Computed values

Task: estimate the LDA result for hexagonal YPdAl [P-62m] (remark: doubtful: it relaxed to a cell whose proportions differ from the given one's by over 8%).
Answer: cell volume per atom 18.8 A^3/atom

Q: What does PBE give for L10 PdHg?
A: The density of states N(E) averaged over approximately EF ± 0.4 eV is 0.312 states/eV per atom.

Q: What does PBE give for phosphorus at the germanium position (P_Ge) (site 2 of 2) in SnSi4C3Ge2 [No. 8] (1 in every 6 substituted)?
A: The a is 6.040 angstrom, the cell length b is 3.487 angstrom, the cell parameter along the c axis is 14.90 angstrom, the mean distance between the dopant and its 4 nearest neighbours is 2.266 angstrom and the atomic volume change ΔΩ/Ω0 is -1.072 %.

When Sr2NiWO6 (I4/m) is measured, the volume is 12.22 Å³/atom (diffraction).
Q: What does PBE give for cubic Sr2NiWO6 [No. 225]?
A: The cell volume per atom is 12.6 A^3/atom.

Q: What does PBE give for a neutral hydrogen interstitial (H_i) in Cr3Si-type Mo3Al (32 atoms per supercell)?
A: The greatest distance moved by any host atom is 0.055 angstrom.

Q: What does PBE give for Zn2InAl3O8 [No. 8]?
A: The electron effective mass is 0.28 m0.

Task: estimate the LDA (VWN) result for Na3OBr [Pm-3m].
Answer: theoretical largest gap near EF 1.741 eV and theoretical electronic gap between occupied and empty levels 1.741 eV

Task: estimate the PBEsol result for GaAlS3 [No. 12].
Answer: formation energy per atom -0.79 eV atom⁻¹

Task: estimate the PBEsol result for a (010) thin film of Ta2O5 (around 13 angstroms thick, outermost oxygen swapped out for sulfur).
Answer: density of states N(E) averaged over approximately EF ± 0.2 eV 0.281 states/eV per atom

Task: estimate the revPBE result for the (001) surface of galena (PbS) [Fm-3m] (8.8 Å film) (remark: doubtful: it includes the strain energy of another functional's geometry).
Answer: γ_surf 0.14 J/m2

Q: What does PBEsol give for a neutral gallium-on-aluminum antisite (Ga_Al) in Ga3AlAs4 [No. 156] (32-atom supercell, referenced to the pure elements) (remark: doubtful)?
A: The formation enthalpy is 0.26 eV.

Q: What does r2SCAN give for Ga3Al5Sb8 [No. 8]?
A: The a is 15.11 angstrom, the cell length b is 8.721 angstrom and the cell parameter along the c axis is 7.550 angstrom.

Task: estimate the HSE06 result for a GaAl4As3Sb2(11-20) slab [No. 160] (8.3 Å thick film).
Answer: theoretical Eg (direct) 1.923 eV

In the lab, bulk LaLuO3 (perovskite, Pnma) shows an optical gap of 5.6 eV.
Task: estimate the PBE result for a LaLuO3(010) slab [No. 11] (7.5 Å thick film).
Answer: theoretical Eg (direct) 3.119 eV

Q: What does r2SCAN+D3(BJ) give for a sheet of Sn2Pt2S7Se [Cm] (2 layers)?
A: The average nearest-neighbor distance is 2.452 angstrom, the distance between the outermost atomic planes is 8.833 angstrom and the avg. interlayer spacing is 5.787 angstrom.

Q: What does PBE0@PBE give for a TlBiSeTe(11-20) slab [No. 160] (6.5 Å thick film)?
A: The EA is 3.73 eV.